Simulation summary

DFT (PBEsol) predicts that ordered Sn0.5Si0.5O2 (space group P2_1/c) (pressure: 2 GPa) has a lowest q = 0 optical phonon frequency ν_opt (minus sign if imaginary) of 137.7 cm-1, a mean electronic dielectric constant ε_∞ of 4.042 and a directionally averaged long-wavelength refractive index of 2.010.

DFT (PBE) gives NbW (space group Cmmm) (at 9 GPa) a lowest q = 0 optical phonon frequency ν_opt (minus sign if imaginary) of 168.1 cm-1.

PBEsol+D3(BJ) predicts that cubic antiperovskite Na3OCl has a lowest q = 0 optical phonon frequency ν_opt (minus sign if imaginary) of 90.99 cm-1, a mean electronic dielectric constant ε_∞ of 2.930, a directionally averaged long-wavelength refractive index of 1.712 and a n_e − n_o of 0.000.

r2SCAN meta-GGA gives ordered InSe0.75S0.25 (space group Pm-3m) (under uniaxial strain of +1.5% in the [111] direction) a lowest q = 0 optical phonon frequency ν_opt (minus sign if imaginary) of 14.75 cm-1.

DFT (PBEsol) gives fluorite-type CoSi2 (space group Fm-3m) ((001) biaxial strain, ε = -0.8%) a lowest q = 0 optical phonon frequency ν_opt (minus sign if imaginary) of 332.1 cm-1.

DFT (PBEsol) gives SiGe (space group Pm) (-3% uniaxial strain along [001], other dimensions held) a lowest q = 0 optical phonon frequency ν_opt (minus sign if imaginary) of 56.75 cm-1.

DFT (PBEsol) gives MgMoO4 (space group I4_1/amd) (using the MgCrO4 cell parameters) a lowest q = 0 optical phonon frequency ν_opt (minus sign if imaginary) of -53.82 cm-1, a mean electronic dielectric constant ε_∞ of 3.861, a directionally averaged long-wavelength refractive index of 1.965 and a n_e − n_o of 0.058. In experiments on unstrained MgMoO4 (C2/m), the refractive index is 1.82 (powder, at 589 nm, least principal value, grain immersion in white light).

DFT (PBEsol) predicts that Mg2LuTaO6 (space group P4/mmm) has a lowest q = 0 optical phonon frequency ν_opt (minus sign if imaginary) of -324.2 cm-1.

DFT-LDA predicts that ScB2N3 (space group P6_3/mcm) (using the AlB2N3 cell parameters) has a lowest q = 0 optical phonon frequency ν_opt (minus sign if imaginary) of -277.1 cm-1.

PET-MAD-S 1.6 (machine-learned potential) gives Nb4CS3 (space group P3m1) a lowest q = 0 optical phonon frequency ν_opt (minus sign if imaginary) of 46.13 cm-1.

PET-OMAD-S (machine-learned potential) gives W2MoSi6 (space group C222) ((001) biaxial strain, ε = +3%) a lowest q = 0 optical phonon frequency ν_opt (minus sign if imaginary) of 138.4 cm-1.

DFT (PBEsol) predicts that NaAgH2O2 (space group P21212) has a lowest q = 0 optical phonon frequency ν_opt (minus sign if imaginary) of 46.04 cm-1, a mean electronic dielectric constant ε_∞ of 4.091 and a directionally averaged long-wavelength refractive index of 2.023.

DFT (PBE) predicts that SrO2 (space group I4/mmm) has a lowest q = 0 optical phonon frequency ν_opt (minus sign if imaginary) of -25.83 cm-1.

MACE-MPA-0 (machine-learned potential) predicts that Hf3NbO8 (space group P2/m) has a lowest q = 0 optical phonon frequency ν_opt (minus sign if imaginary) of -41.91 cm-1.

vdW-DF-cx predicts that a sheet of MgI2 (+1.6% uniaxial strain in its plane, at right angles to a shortest lattice vector, other dimensions held) has a lowest q = 0 optical phonon frequency ν_opt (minus sign if imaginary) of 62.50 cm-1.

MACE-MPA-0 (machine-learned potential) predicts that Fe6Zn2BN (space group P4/mmm) has a lowest q = 0 optical phonon frequency ν_opt (minus sign if imaginary) of 89.71 cm-1.

DFT (PBEsol) predicts that delafossite CuRhO2 (space group R-3m) (+1.5% biaxial strain in the (0001) plane) has a lowest q = 0 optical phonon frequency ν_opt (minus sign if imaginary) of 135.8 cm-1.

PET-OMat-S (machine-learned potential) predicts that YNiBi (space group F-43m) (on the lattice of YPtBi) has a lowest q = 0 optical phonon frequency ν_opt (minus sign if imaginary) of 111.0 cm-1.

DFT (PBEsol) predicts that ordered Hf0.5Zr0.5N (space group P-6m2) has a lowest q = 0 optical phonon frequency ν_opt (minus sign if imaginary) of 157.7 cm-1.

r2SCAN meta-GGA predicts that Li3Pb (space group Fm-3m) has a lowest q = 0 optical phonon frequency ν_opt (minus sign if imaginary) of 194.4 cm-1.

DFT-LDA predicts that LiAuF6 (space group R-3) (+1.6% biaxial strain in (0001), no Poisson relaxation) has a lowest q = 0 optical phonon frequency ν_opt (minus sign if imaginary) of 163.9 cm-1.

PET-MAD-S 1.6 (machine-learned potential) gives zincite (ZnO) (under uniaxial strain of -2% in the [11-20] direction) a lowest q = 0 optical phonon frequency ν_opt (minus sign if imaginary) of 89.87 cm-1.

r2SCAN meta-GGA gives CuPt-ordered GaAlAs2 (space group R3m) (+1.5% uniaxial strain along [0001], other dimensions held) a lowest q = 0 optical phonon frequency ν_opt (minus sign if imaginary) of 72.25 cm-1.

DFT-LDA gives PdIrGe (space group P63/mmc) a lowest q = 0 optical phonon frequency ν_opt (minus sign if imaginary) of -44.30 cm-1.

DFT (PBE) predicts that AlNi (space group R-3m) has a lowest q = 0 optical phonon frequency ν_opt (minus sign if imaginary) of 191.6 cm-1.

PBE+D3(BJ) predicts that ordered Hf0.5Zr0.5S2 (space group P-3m1) (uniaxial strain ∥ [1-100]: -2.4%, transverse dimensions constant) has a lowest q = 0 optical phonon frequency ν_opt (minus sign if imaginary) of 29.97 cm-1, a mean electronic dielectric constant ε_∞ of 10.19 and a directionally averaged long-wavelength refractive index of 3.192.

r2SCAN meta-GGA gives a free-standing 2D crystal of GeBiScTe4 a lowest q = 0 optical phonon frequency ν_opt (minus sign if imaginary) of 29.40 cm-1.

DFT (PBE) gives ordered SnSe0.75S0.25 (space group Pm-3m) (using the Pb4Se3S cell parameters) a lowest q = 0 optical phonon frequency ν_opt (minus sign if imaginary) of -117.7 cm-1.

EAM (force field) gives Ti2TaCo6Al3 (space group Pmm2) a lowest q = 0 optical phonon frequency ν_opt (minus sign if imaginary) of 70.22 cm-1.

MACE-MPA-0 (machine-learned potential) predicts that GaAl2Sb3 (space group I-4m2) (under uniaxial strain of +0.5% in the [001] direction) has a lowest q = 0 optical phonon frequency ν_opt (minus sign if imaginary) of 59.63 cm-1.

MACE-MPA-0 (machine-learned potential) gives SnPb3Te4 (space group Pm-3m) a lowest q = 0 optical phonon frequency ν_opt (minus sign if imaginary) of -44.81 cm-1.

SevenNet-l3i5+D3(BJ) (machine-learned potential) predicts that Cd3Mg4S4Se3 (space group R3m) has a lowest q = 0 optical phonon frequency ν_opt (minus sign if imaginary) of 19.95 cm-1.